Task: estimate the PBEsol result for As2NbTa [Imm2] (biaxially strained by +1% in the (001) plane, cell otherwise fixed).
Answer: calculated band gap 0.00 eV

Task: estimate the PBE+D3(BJ) result for SSe3Sn2 [P-3m1] (constrained to the W2SSe3 lattice).
Answer: calculated band gap 0.00 eV

Q: What does HSE06@PBE give for a two-dimensional crystal of BiCdClS2?
A: The calculated band gap is 2.15 eV.

Task: estimate the HSE06@PBE result for S6SiZn4 [Cc].
Answer: calculated band gap 2.74 eV

Q: What does PBE give for AsIn3NP [P3m1] (biaxially strained by +4.5% in the (0001) plane, cell otherwise fixed)?
A: The calculated band gap is 0.00 eV.

Task: estimate the HSE06@PBE result for LaRbS2 [R-3m] (biaxial ε_∥ = -1.2%, (10-10) plane).
Answer: calculated band gap 3.48 eV
In the lab, LaRbS2 (R-3m) shows a band gap of 3.84 eV (doped, band edge in photoluminescence excitation).

Task: estimate the PBE+D3 result for fluorite CdF2 [Fm-3m] (constrained to the CaF2 lattice).
Answer: calculated band gap 2.87 eV
In the lab, unstrained CdF2 (cubic fluorite, Fm-3m) shows a band gap of 8.0 eV.

Q: What does HSE06@PBE give for cubic BaZrO3 [Pm-3m]?
A: The calculated band gap is 5.05 eV.
As measured, it has a band gap of 5.3 eV (cubic perovskite).

Task: estimate the GW (G0W0 from PBEsol) result for CdMgTe2 [P3m1].
Answer: calculated band gap 2.18 eV

Q: What does LDA give for In5GaAs6 [P-4m2]?
A: The calculated band gap is 0.00 eV.

Q: What does GW (G0W0 from PBEsol) give for hexagonal La2O3 (biaxial ε_∥ = +2.25%, (0001) plane)?
A: The calculated band gap is 5.12 eV.
When unstrained La2O3 (P-3m1) is measured, the band gap is 6.0 eV.

Task: estimate the PBEsol result for Cl6Cs2Ta [Fm-3m].
Answer: calculated band gap 0.00 eV

Task: estimate the PBEsol result for B2PrRu3 [P6/mmm] (biaxially strained by -3% in the (0001) plane, cell otherwise fixed).
Answer: calculated band gap 0.00 eV

Task: estimate the PBEsol+D3 result for AlAs3Ga2 [I-4m2].
Answer: calculated band gap 0.92 eV

Task: estimate the HSE06 result for Al5N6Sc [C2/m] (uniaxial strain ε = +1% along [010]).
Answer: calculated band gap 3.89 eV

Task: estimate the r2SCAN0 result for GeO8Ti3 [Cmmm].
Answer: calculated band gap 4.25 eV

Q: What does LDA give for C8Si5Zr3 [P3m1]?
A: The calculated band gap is 0.73 eV.

Q: What does HSE06@PBE give for Ge3SSeTe [P3m1] (biaxial ε_∥ = -0.75%, (11-20) plane) (remark: doubtful: the k-points may have missed a band edge, or a crossing of bands)?
A: The calculated band gap is 0.67 eV.

Q: What does r²SCAN give for wolframite-type FeO4W (FM state)?
A: The calculated band gap is 0.00 eV.

Task: estimate the LDA result for La3O6Y [Pm] (biaxially strained by -1.5% in the (001) plane, cell otherwise fixed).
Answer: calculated band gap 3.71 eV

Task: estimate the HSE06@PBE result for Bi2O4RbTl [C2].
Answer: calculated band gap 2.96 eV

Task: estimate the PBE result for MoRu2Al [Fm-3m] (on the lattice of TaRu2Al).
Answer: calculated band gap 0.00 eV

Task: estimate the PBE result for GeSiW [I4mm] (biaxial ε_∥ = -1%, (001) plane).
Answer: calculated band gap 0.00 eV

Q: What does optB86b-vdW give for BiPb2S6Sc [Fm-3m]?
A: The calculated band gap is 0.00 eV.

Task: estimate the PBEsol result for ZrTiO2 [P-6].
Answer: calculated band gap 0.00 eV

Q: What does WC give for a two-dimensional crystal of S2Se2SnTa?
A: The calculated band gap is 0.00 eV.

Q: What does HSE06 give for Hg5S2Se2Te [I-4m2]?
A: The calculated band gap is 0.00 eV.

Q: What does PBE+D3 give for B5InN4P2 [Amm2] (P = 4.5 GPa)?
A: The calculated band gap is 0.00 eV.

Task: estimate the HSE06 result for Ge2O6Sn [C2] (C2 site ordering, fraction of unlike pairs = 67%).
Answer: calculated band gap 4.49 eV

Q: What does GW (G0W0 from PBE) give for cubic O3SrTi (biaxially strained by +4.5% in the (001) plane, cell otherwise fixed)?
A: The calculated band gap is 2.94 eV.
When unstrained O3SrTi (Pm-3m) is measured, the band gap is 3.2 eV (bulk).

Task: estimate the PBE+D3(BJ)-ATM result for Mg14AlGa [Amm2].
Answer: calculated band gap 0.00 eV

Q: What does PBE give for Ba2CeMoS6 [P4/mmm]?
A: The calculated band gap is 0.00 eV.